Formula & Space group & System & Method & Remark & Result & lab value \\
\hline
VKRb$_2$OF$_5$ & I4mm & - & PBEsol+SOC & - & largest local magnetic moment (spin contribution) 0.990 μB; largest orbital moment magnitude on any atom 0.026 μB & - \\
RuLa & P6$_3$/mmc & neutral C at an interstitial site (C$_\text{i}$), 32-atom supercell, elemental reference states & r2SCAN+rVV10 & doubtful & defect formation energy 0.84 eV & - \\
Pt$_5$Ti (1 0 0) surface & Cmmm & d$_{slab}$ = 7.7 Å & DFT-HSE06 & doubtful: it includes the strain energy of another functional's geometry & surface energy 2.30 J/m^2 & - \\
barium manganese fluoride (BaMnF$_4$) & Cmc2$_1$ & - & DFT-HSE06 & not the ground state & E$_f$ -3.48 eV/atom & - \\
Pd$_3$Se$_2$ & Cmcm & substitutional Cl on the Se site (ClSe) (8-fold site), substituted fraction x = 1/12 & DFT-HSE06 & - & DOS within ~0.4 eV of E$_F$ 0.434 states/eV per atom & - \\
CuInSn & P42/mmc & (101) surface, 14.6 Å film & r2SCAN+SOC & - & vacuum work function 4.29 eV & - \\
UPS & P4/nmm & neutral P-site vacancy (VP), 24-atom supercell, elemental reference states & DFT-PBEsol & - & defect formation energy 1.88 eV & - \\
MgSc6Ir5 & C2/m & Rh substituting for Ir (site 1 of 3), 1 in 10 & MACE-MPA-0 (machine-learned potential) & - & substitution energy E$_{sub}$ 0.07 eV & - \\
Sn$_3$Pt$_2$ & P6$_3$/mmc & substitutional W on the Sn site (WSn) (10-fold site), W doping level: 16.7% & DFT-r2SCAN & - & DOS within ~0.4 eV of E$_F$ 0.465 states/eV per atom & - \\
Sn$_2$Pb$_3$SeTe$_4$ & I4/mmm & - & r2SCAN+rVV10 & doubtful: it includes the strain energy of another functional's geometry & E$_f$ -0.43 eV/atom & - \\
Ga$_5$N$_3$As$_2$ & C2 & - & DFT (LDA) & - & effective mass of electrons 0.06 mₑ & - \\
IrSrBN & P4/nmm & - & vdW-DF-C09 & - & DOS within ~0.4 eV of E$_F$ 0.431 states/eV per atom & - \\
Hf$_2$BaO$_5$ & C2/m & substitutional S on the O site (SO) (site 5 of 8), substituted fraction x = 1/30 & SevenNet-0 (machine-learned potential) & - & substitution energy E$_{sub}$ 3.09 eV & - \\
InPtMg (1 1 0) surface & F$\bar{4}$3m & d$_{slab}$ = 8.9 Å & PET-OMat-S (machine-learned potential) & - & surface energy 0.78 J/m^2 & - \\
double perovskite ReZnBa$_2$O$_6$ & - & substitutional La on the Ba site (LaBa), substituted fraction x = 1/8 & DFT-r2SCAN & - & total magnetic moment per cell 5 μB; largest local magnetic moment (spin contribution) 0.687 μB & - \\
MnAlSi & Pnma & (010) surface, 4.5 Å film & DFT-r2SCAN & doubtful & vacuum work function 4.34 eV & - \\
LiO$_2$Cl & - & substitutional Br on the Cl site (BrCl) in a sheet, substituted fraction x = 1/8 & DFT-HSE06 & - & a-axis length 4.665 Å; vertical height h between the lowest and highest atoms 3.953 Å; mean dopant-site bond length (CN = 2) 1.716 Å; change in the in-plane area per atom -0.120 % & - \\
Ni$_9$V$_2$Ge & P4/mmm & neutral Ge-site vacancy (v$_\text{Ge}$), supercell of 48 atoms & DFT-PBEsol & - & DOS within ~0.4 eV of E$_F$ 1.050 states/eV per atom; total magnetic moment per cell 0.001 μB; largest local magnetic moment (spin contribution) 0.000 μB & - \\
β-indium monoselenide & P6$_3$/mmc & - & HSE06+D3(BJ) & - & calculated largest E$_g$ near the Fermi energy 1.240 eV; calculated energy gap between occupied and unoccupied states 1.240 eV & band gap 1.34 eV (12 K, photoluminescence) \\
TaTi$_4$N$_4$ (1 0 0) surface & I4/m & d$_{slab}$ = 6.6 Å & DFT-r2SCAN & - & mean nearest-neighbor separation 1.997 Å; z$_{max}$ − z$_{min}$ of the slab's atomic positions 6.004 Å; minimum distance between any two atoms 1.939 Å & - \\
Cu$_4$AlMo & C2 & - & DFT-r2SCAN & - & net magnetic moment μ 0.15 μB per atom & - \\
Al$_2$Pt$_2$Mo$_7$Nb$_5$ & Pm & neutral Mo antisite on the Al site (MoAl) (next to 7 Mo and 5 Nb), supercell of 32 atoms & DFT-PBEsol & - & DOS within ~0.4 eV of E$_F$ 0.871 states/eV per atom & - \\
MgSr$_2$Ba & C2/m & neutral C at an interstitial site (C$_\text{i}$), supercell of 32 atoms & OFR2 & - & DOS within ~0.4 eV of E$_F$ 1.167 states/eV per atom & - \\
InPtZr & F$\bar{4}$3m & - & DFT-PBEsol & - & DOS within ~0.4 eV of E$_F$ 1.221 states/eV per atom & - \\